Computed values

Compound  Symmetry  System  Theory  Remark  Result  measured
LaSc₃O₆  R3̄, no. 148  fixed YSc₃O₆ cell  LDA  -  calculated E_g^dir 4.133 eV  -
BiOF  P63mc  -  HSE  -  calculated E_g^dir 4.407 eV  BiOF (P4/nmm): band gap = 3.4 eV
Au₂S  Pn3̄m, no. 224  -  DD-r2SCANH  -  calculated E_g^dir 3.255 eV  -
Ba2InO3Br  P4/nmm  +2% biaxial strain in the (001) plane  evGW@r2SCAN  -  calculated E_g^dir 4.161 eV  -
B3 BeTe  -  -1.2% (110) biaxial strain  vdW-DF3-opt1  -  calculated E_g^dir 3.484 eV  unstrained BeTe (zinc blende, F-43m): smallest direct gap = 4.1 eV (300 K, optical reflection)
CuAgCdSiTe4  I-4  -  HSE  -  calculated E_g^dir 1.157 eV  -
Ag₂AlBS₄  I4̄, no. 82  +0.75% (001) biaxial strain  PBEsol0  -  calculated E_g^dir 3.963 eV  -
α-SnS  Pnma  -1% uniaxial strain along [001]  HSE  -  calculated E_g^dir 1.715 eV  unstrained SnS (orthorhombic alpha, Pnma): smallest direct gap = 1.5 eV
Mg3CdO4  Pmmm  -  LDA  -  calculated E_g^dir 2.692 eV  -
Ca₄Bi₂O  I4/mmm, no. 139  -  HSE12  -  calculated E_g^dir 2.039 eV  -
PbGeSi₆  R3m, no. 160  -  r²SCAN  doubtful: the gap is so narrow that the bands may be crossed or inverted  calculated E_g^dir 0.092 eV  -
ordered Cd₀.₂Zn₀.₈Se₀.₂Te₀.₈  R3m, no. 160  -  HSE  -  calculated E_g^dir 1.264 eV  -
Cu₂ZnCl₄  I4̄2m, no. 121  -  PBEsol+D3  -  calculated E_g^dir 1.342 eV  -
SnGe3O8  C2/m  -  HSE  -  calculated E_g^dir 3.332 eV  -
CaCl₂  R3̄m, no. 166  -  HSE06+D3(BJ)  -  calculated E_g^dir 6.885 eV  CaCl2 (Pnnm): band gap = 10.5 eV (single crystal, XPS and quantum yield)
TiSiC2  P3m1  at 12 GPa  DSH  -  calculated E_g^dir 1.866 eV  -
Ruddlesden-Popper Sr₂TiO₄  I4/mmm, no. 139  applied [110]–[001] shear of +2.4%  HSE  -  calculated E_g^dir 3.655 eV  -
Sn4SSeTe2  R3m  on the lattice of Pb4SSeTe2  HSE03  -  calculated E_g^dir 0.473 eV  -
NaScPoTe  R3̄m, no. 166  -  HSE  -  calculated E_g^dir 1.868 eV  -
MgCdZnMoO₆  R3, no. 146  -  HSE  -  calculated E_g^dir 3.548 eV; hole eff. mass (directional harmonic avg.) 2.074 m_e  -
BiNbO4  Cmc21  -  DD-r2SCANH  -  calculated E_g^dir 4.346 eV  BiNbO4 (P-1): optical gap = 3.36 eV (at an unstated temperature, by diffuse reflectance, on a polycrystal)
CsZnBiF6  P312  -1.5% biaxial strain in the (10-10) plane  HSE  -  calculated E_g^dir 6.180 eV  -
Sr₆TiO₈  Fm3̄m, no. 225  -  DD-PBE0+SOC  -  calculated E_g^dir 5.744 eV  -
CsLiO  P4/nmm, no. 129  -  HSE  -  calculated E_g^dir 2.998 eV  -
Ag2Ga2STe3  C2  at 3 GPa  mTASK  -  calculated E_g^dir 1.618 eV  -
HfSi3CGe3  R3m  -  HSE  -  calculated E_g^dir 1.681 eV  -
MgCdZnS3  R3m  -  GW (G0W0 from r2SCAN)  -  calculated E_g^dir 3.175 eV  -
CaBiS₂Br  C2/m, no. 12  +2% (010) biaxial strain  r2SCAN+rVV10  -  calculated E_g^dir 2.470 eV  -
NaCaLuH6  P-6  -1% biaxial strain in the (0001) plane  PBEsol+SOC  -  calculated E_g^dir 3.475 eV  -
PdSeO₃  P2₁/m, no. 11  biaxially strained by -2.4% in the (001) plane, cell otherwise fixed  r2SCAN0  -  calculated E_g^dir 4.126 eV  -
ZrHf₂S₂Se₄  P3̄m1, no. 164  -  HSE  -  calculated E_g^dir 1.870 eV  -
Sc3InAlN5  I4mm  -  HSE  -  calculated E_g^dir 1.435 eV  -